Calculated properties

formula	symmetry	system	method	remark	V/N [A^3/atom]	lab value
TaVS$_{5}$ (tantalum vanadium sulfide)	No. 6	-	DFT (LDA)	-	19.4	-
2H-CuInO$_{2}$	-	+0.8% biaxial strain in the (11-20) plane	DFT-PBEsol	-	13.8	unstrained CuInO2 (R-3m): volume 13.60 Å³/atom (diffraction)
SnMoTe4	P21/m	-	PBE+D3(BJ)	-	26.8	-
B1 InAs	-	-	r²SCAN+SOC	-	22.9	InAs (F-43m): volume 27.79 Å³/atom (diffraction)
W$_{2}$SO$_{9}$	No. 65	-	SevenNet-0 (machine-learned potential)	-	13.7	-
cubic perovskite BaZrO$_{3}$	-	+2% biaxial strain in the (110) plane	DFT-PBEsol	-	15.1	unstrained BaZrO3 (Pm-3m): volume 14.73 Å³/atom (diffraction)
MgCdHF$_{3}$	No. 63	at 12 GPa	DFT-PBE	-	11.3	-
Pb$_{2}$TiRuO$_{6}$ (lead titanium ruthenium oxide)	No. 123	-	DFT-PBE	-	12.5	-
cubic Ag$_{2}$O	-	-	DFT-PBEsol	-	17.3	volume 17.98 Å³/atom (diffraction)
TaNbN (tantalum niobium nitride)	No. 156	-	DFT-PBE	-	13.7	-
PbSi$_{3}$C$_{2}$Ge$_{2}$	No. 35	-1% uniaxial strain along [001]	SevenNet-l3i5 (machine-learned potential)	doubtful: it relaxed to a cell whose proportions differ from the given one's by over 8%	17.6	-
Ga$_{2}$Al$_{3}$N$_{2}$As$_{3}$	No. 160	-	DFT-PBE	-	18.2	-
Y$_{2}$ScInN$_{4}$ (yttrium scandium indium nitride)	No. 160	-1.5% biaxial strain in the (0001) plane	PET-OMat-S (machine-learned potential)	-	13.2	-
ZrGeHf$_{2}$O$_{8}$	No. 143	at 8 GPa	DFT (r2SCAN)	-	19.3	-
W$_{2}$GeSiO$_{8}$	No. 47	-	DFT-PBE	-	10.4	-
NbWO$_{4}$ (niobium tungsten oxide)	No. 65	-1.6% biaxial strain in the (100) plane	DFT-PBE	-	11.3	-
Bi2GaInS6	P-6m2	-	DFT-PBEsol	-	24.3	-
ScInY$_{2}$O$_{6}$ (scandium indium yttrium oxide)	No. 146	-3% biaxial strain in the (10-10) plane	PET-OMat-S (machine-learned potential)	-	13.1	-
Hg$_{4}$Sb (mercury antimonide)	No. 166	at 1.5 GPa	MACE-MPA-0 (machine-learned potential)	doubtful: it relaxed to a cell whose proportions differ from the given one's by over 8%	25.9	-
BaCdAsF	No. 129	-	DFT (LDA)	-	21.8	-
HfZr$_{2}$NbO$_{8}$ (hafnium zirconium niobium oxide)	No. 115	-1.5% biaxial strain in the (110) plane	PET-OMat-S (machine-learned potential)	-	11.1	-
moissanite-6H (SiC)	-	-	DFT (r2SCAN)	-	10.4	volume 10.36 Å³/atom (6-layer polytype, diffraction)
Na$_{2}$Li$_{2}$TeSe$_{3}$	No. 156	at 1 GPa	PBE+D3(BJ)	-	22.2	-
ScGa$_{2}$Al$_{3}$N$_{6}$ (scandium gallium aluminum nitride)	No. 156	-	DFT-PBEsol	-	11.4	-